DFT results

Task: estimate the r2SCAN+SOC result for Nb<sub>2</sub>TiSiC<sub>4</sub> [P3m1].
Answer: formation energy -0.14 eV/atom

Q: What does r2SCAN+D3(BJ) give for 1T-TaTe<sub>2</sub> [P-3m1]?
A: The formation energy is -0.38 eV/atom.

Task: estimate the RPA@r2SCAN result for SrNiPdSi [P-6m2].
Answer: formation energy -0.55 eV/atom

Q: What does rev-vdW-DF2 give for ScTeCl [Pmmn]?
A: The formation energy is -1.68 eV/atom.

Q: What does PBEsol give for BaAg2MnS4 [I222]?
A: The formation energy is -0.73 eV/atom.

Task: estimate the r2SCAN+rVV10 result for MoSe<sub>2</sub> [C2/m].
Answer: formation energy -0.64 eV/atom
As measured, MoSe2 (P63/mmc) has a formation enthalpy of -0.8091 eV/atom (powder, 298.15 K, fluorine-combustion calorimetry).

Task: estimate the PET-OMat-S+D3(BJ) (machine-learned potential) result for BiAs<sub>7</sub>S<sub>12</sub> [Pm].
Answer: formation energy -0.23 eV/atom

Q: What does r2SCAN give for NiCu6 [R-3]?
A: The formation energy is 0.01 eV/atom.

Task: estimate the optPBE-vdW result for Ti<sub>6</sub>Ga<sub>2</sub>C [Fm-3m].
Answer: formation energy -0.46 eV/atom

Task: estimate the MS2 result for NbCo<sub>3</sub>Al<sub>2</sub> [P4/mmm] (remark: doubtful: it includes the strain energy of another functional's geometry).
Answer: formation energy -0.47 eV/atom

Q: What does MACE-MPA-0 (machine-learned potential) give for BeHg3S2Te2 [R3m]?
A: The formation energy is -0.21 eV/atom.

Q: What does HSE06 give for ThPb [R-3m] (remark: doubtful: it includes the strain energy of another functional's geometry)?
A: The formation energy is -0.29 eV/atom.

Task: estimate the AM05 result for Ba<sub>4</sub>RhP [C2/m] (remark: doubtful: it includes the strain energy of another functional's geometry).
Answer: formation energy -0.45 eV/atom

Q: What does r2SCAN give for Ag<sub>2</sub>In<sub>3</sub>Sn [C2/m]?
A: The formation energy is 0.08 eV/atom.

Q: What does HSE06 give for RhAgCuAl5 [P3m1] (remark: doubtful: it includes the strain energy of another functional's geometry)?
A: The formation energy is -0.38 eV/atom.

Task: estimate the PBEsol result for Cu<sub>2</sub>HfS<sub>2</sub>Se [C2/m].
Answer: formation energy -0.85 eV/atom

Task: estimate the PBEsol result for KNaMgCdBi<sub>2</sub> [Pmm2].
Answer: formation energy -0.37 eV/atom

Task: estimate the r2SCAN result for SrCa<sub>2</sub>Al<sub>4</sub>O<sub>9</sub> [R32].
Answer: formation energy -3.23 eV/atom

Q: What does HSE06 give for InZnBi [Cm]?
A: The formation energy is 0.11 eV/atom.

Q: What does PBEsol give for CaO<sub>2</sub> [I4<sub>1</sub>/amd]?
A: The formation energy is -1.30 eV/atom.
In experiments on CaO2 (CaC2 type, I4/mmm), the formation enthalpy is -157.5 kcal/mol, or -2.277 eV/atom (298 K).

Q: What does r2SCAN give for Cu<sub>8</sub>Co [I4/mmm]?
A: The formation energy is 0.09 eV/atom.

Task: estimate the r2SCAN+rVV10 result for La<sub>3</sub>Se<sub>4</sub> [R-3m].
Answer: formation energy -2.18 eV/atom
In the lab, La3Se4 (I-43d) shows a formation enthalpy of -1340 kJ/mol (298 K).

Q: What does r2SCAN give for Sc<sub>3</sub>As<sub>2</sub>S [P6<sub>3</sub>/mmc]?
A: The formation energy is -1.78 eV/atom.

Task: estimate the OFR2 result for MgSc<sub>2</sub>SiO<sub>6</sub> [R-3].
Answer: formation energy -3.14 eV/atom